DFT results

According to HISS, the (100) surface of Pt5Sn in C2/m (8.3 Å film) has a density of states within about 0.2 eV of the Fermi energy of 0.612 states/eV per atom.
At the HSE06 level, the (0001) surface of V2Mo2Al3 in R-3m (12.3 Å film) (remark: doubtful: it includes the strain energy of another functional's geometry) shows a surface formation energy of 2.27 J m⁻².
At the PET-OMAD-S (machine-learned potential) level, Y5N in R-3m shows a B_0 of 49 GPa.
At the r²SCAN level, a neutral In-site vacancy (v(In)) in NbV4In in F-43m (24 atoms per supercell) (remark: doubtful: the average over energy may be far from the value at the Fermi level itself, and can even change the other way) shows a density of states within about 0.4 eV of the Fermi energy of 1.185 states/eV per atom.
According to HSE06, the (100) facet of Fr2AsOF5 in I4mm (slab thickness = 6.4 Å) has a surface formation energy of 0.11 J m⁻².
At the PBEsol level, the (100) facet of ordered Ga0.5Al0.5N in Pna2_1 (slab thickness = 8.2 Å) shows an electron affinity of 3.61 eV.
According to PBEsol+D3(BJ), the (100) facet of BaAuZnGa2 in I-4m2 (slab thickness = 6.9 Å) has a workfunction of 3.38 eV.
According to SCAN, double perovskite Ba2CoWO6 has a density of states within about 0.4 eV of the Fermi energy of 0.333 states/eV per atom, a near-E_F spin polarization of -99.81 % and a maximum site-projected spin moment of 2.644 μ_B. Experimentally, it has an ordered moment of 2 μB (for Co, at 2 K, by neutron diffraction, on a powder).
At the r²SCAN level, a neutral I antisite on the Ge site (IGe) in KGeO6I in P312 (54 atoms per supercell) shows an average nearest-neighbor outward relaxation at the defect site of 0.182 Å and a displacement d_max of the most displaced host atom of 0.186 Å.
According to PBEsol, neutral Ar in an interstitial position (Ar(i)) in polonium in R-3m (32 atoms per supercell) has a density of states within about 0.4 eV of the Fermi energy of 0.647 states/eV per atom.
At the rMS-RPBEl level, the (100) facet of BaSrCdPBi in Cmc2_1 (slab thickness = 9.2 Å) shows a valence band maximum below the vacuum level of 3.19 eV.
At the PET-OMat-S (machine-learned potential) level, Ba2MnB2O6 in C2/m (remark: not the ground state) shows a Hill-averaged shear modulus G_H of 35.53 GPa, an E_VRH of 92.62 GPa, a Hill-averaged Poisson ratio of 0.303, a longitudinal sound speed in the polycrystalline material of 5.037 km/s, a speed of sound (shear waves, polycrystal) of 2.675 km/s and a θ_D from elastic constants of 372.9 K.
At the LDA level, Zn substituting for Si in ZrSiS in P4/nmm (1 in 8) (remark: doubtful: it includes the strain energy of another functional's geometry) shows a substitution energy E_sub of 0.78 eV.
At the PBEsol+SOC level, the (001) surface of GdRuO4 in P21/c (3.6 Å film) (remark: not the ground state) shows a net magnetization of 1.32 μ_B/atom.
According to HSE06, the (111) facet of Sc6Ga2N in Fm-3m (slab thickness = 10.0 Å) has a density of states within about 0.2 eV of the Fermi energy of 0.672 states/eV per atom.
According to HSE06, Sb at the Co position (SbCo) in wurtz-kesterite Li2CoSnS4 (substituted fraction x = 1/4) has a substitution energy E_sub of 3.36 eV.
At the r2SCAN+rVV10 level, neutral H in an interstitial position (H(i)) in Fe4Pt3Pd in P4/mmm (32 atoms per supercell) shows a density of states within about 0.4 eV of the Fermi energy of 0.587 states/eV per atom, a near-E_F spin polarization of -55.66 %, a net magnetic moment of the simulation cell (spin only) of 56.63 μ_B and a maximum site-projected spin moment of 3.285 μ_B.
According to PBEsol, the (001) facet of rock-salt strontium monosulfide in Fm-3m (slab thickness = 14.9 Å) has a surface formation energy of 0.44 J m⁻².
According to HSE06, La at the Ba position (LaBa) in Ba2Pd3Ga4Sn in C222 (substituted fraction x = 1/6) has a density of states within about 0.4 eV of the Fermi energy of 0.442 states/eV per atom.
At the r2SCAN+rVV10 level, the (110) surface of Nb2CrMn in Fm-3m (10.8 Å film) shows a workfunction of 4.55 eV.
At the PBEsol level, O substituting for F (2-fold site) in NaAgTl2F6 in R3 (1 in 18) shows a net magnetic moment of the simulation cell (spin only) of 1 μ_B and a maximum site-projected spin moment of 0.454 μ_B.
At the WC level, B2 VRu in Pm-3m shows a density of states within about 0.4 eV of the Fermi energy of 1.647 states/eV per atom.
At the LDA level, a neutral Zn-site vacancy (VZn) in ordered Mg0.5Zn0.5S in I-42d (32-atom cell, μ_i = μ_i(pure element)) (remark: doubtful: it includes the strain energy of another functional's geometry) shows a formation energy E_f of 4.67 eV.
At the r²SCAN level, F at the O position (FO) in α-plumbic oxide in Pbcn (substituted fraction x = 1/16) shows a theoretical HOMO-LUMO gap of 0.000 eV.